ZrCr3CN3 in P3m1 was studied in GGA-PBE, where its net magnetic moment μ equals 0.11 Bohr magnetons per atom.
Within GGA-PBE, ZrTiSi4 in F222 (+2.4% biaxial strain in the (001) plane, other dimensions held) (remark: doubtful) is found to have an E_strain of 15.53 meV/atom.
Within revPBE, Ge2SnTiO6 in Pmm2 (remark: doubtful) is found to have a harmonic mean of the directional hole effective masses of 0.857 m₀.
CrPdO2 in C2/m (uniaxially strained by -3% along [010]) was studied in GGA-PBE, where its volume equals 11.2 Å^3/atom.
Sr3SnTi2O9 in P4/mmm was studied in GGA-PBE (remark: without LO-TO splitting), where its top zone-centre optical mode equals 760 cm⁻¹.
Within SCAN, CrSi in Pm-3m (remark: doubtful: it includes the strain energy of another functional's geometry) is found to have a relative energy vs. the P213 polymorph of 144.2 meV/atom.
Within PET-OMat-S (machine-learned potential), Li3FeN2 in Ibam (remark: without LO-TO splitting) is found to have a top zone-centre optical mode of 647 cm⁻¹.
Zn3SSe2 in I-4m2 was studied in GGA-PBEsol (remark: without LO-TO splitting), where its top zone-centre optical mode equals 295 cm⁻¹.
Ga10Mn2HfSr in Pmmm (-1.2% (001) biaxial strain) was studied in LDA, where its density of states N(E) averaged over approximately EF ± 0.4 eV equals 0.589 states/eV per atom, its E_strain equals 3.500 meV/atom and its mean in-plane stress σ∥ (positive = tensile) equals -2.883 GPa.
Within LDA, NbZr2CN2 in Cm (Cm-ordered, unlike-pair fraction 56%) is found to have a theoretical VBM–CBM gap of 0.00 eV.
Within PET-OMat-S (machine-learned potential), antiperovskite ZnFe3C is found to have a volume of 10.6 Å^3/atom.
Within GGA-PBEsol, GeSb2O6 in R3 is found to have a density ρ of 5.640 g/cm3, a mean nearest-neighbour (NN) spacing of 1.980 Å, a lattice parameter a of 5.380 Å, a lattice parameter c of 14.52 Å and an average distance from the Ge site to its 6 nearest neighbors of 1.942 Å.
ordered In0.25Ga0.75Se0.75S0.25 in P3m1 (-1.2% (0001) biaxial strain) was studied in HSE06@PBE, where its theoretical VBM–CBM gap equals 1.79 eV.
Within WC, cubic dimagnesium stannide is found to have an incompressibility of 44 GPa. Experiment gives it a bulk modulus of 41.3 GPa (Voigt average from measured stiffnesses).
A two-dimensional crystal of PtTaS4 (isotropic in-plane strain of +4.5%) was studied in PET-MAD-S 1.6 (machine-learned potential) (remark: without LO-TO splitting), where its top zone-centre optical mode equals 327 cm⁻¹.
Within PBE0@PBE, monoclinic soda ash (+1.5% (001) biaxial strain) is found to have a theoretical minimum direct energy gap of 6.449 eV.
Co3NiSi8 in Cmmm (at 5 GPa) was studied in GGA-PBEsol, where its lattice parameter a equals 7.456 Å, its b-axis lattice constant equals 10.57 Å, its lattice parameter c equals 3.733 Å, its density ρ equals 5.196 g/cm3 and its mean nearest-neighbour (NN) spacing equals 2.275 Å.
A two-dimensional crystal of MoSeTe (isotropic in-plane strain of +0.75%) was studied in rSCAN (remark: doubtful), where its IP equals 5.17 eV.
Within GGA-PBE, ordered Ba0.5Sr0.5MnO3 in P-6m2 (ferromagnetic) is found to have a theoretical VBM–CBM gap of 0.30 eV.
NbWTi2O8 in Pm (+1.2% biaxial strain in the (100) plane) was studied in GGA-PBEsol, where its density of states N(E) averaged over approximately EF ± 0.4 eV equals 0.454 states/eV per atom, its E_strain equals 2.506 meV/atom and its mean in-plane stress σ∥ (positive = tensile) equals 3.302 GPa.
SbSI (antimony sulfide iodide) in P21/m was studied in PBE+D3(BJ), where its theoretical VBM–CBM gap equals 1.34 eV. In experiments on SbSI (phase not stated), the optical gap is 1.92 eV (optical absorption).
Within GGA-PBE, LiPN2 in I-42d (-1% (001) biaxial strain) is found to have a volume of 9.4 Å^3/atom. In the lab, unstrained LiPN2 (I-42d) shows a volume of 9.31 Å³/atom (diffraction).
Within GGA-PBE, Bi2O2Se (bismuth oxyselenide) in I4/mmm is found to have a harmonic mean of the directional hole effective masses of 0.493 m₀. In the lab, it shows a hole mass of 0.3 m_e (single crystal, transverse, ARPES).
rutile niobium(IV) oxide in P42/mnm (9 GPa) was studied in r²SCAN, where its volume equals 11.4 Å^3/atom. When NbO2 (I41/a) at ambient pressure is measured, the volume is 11.59 Å³/atom (diffraction).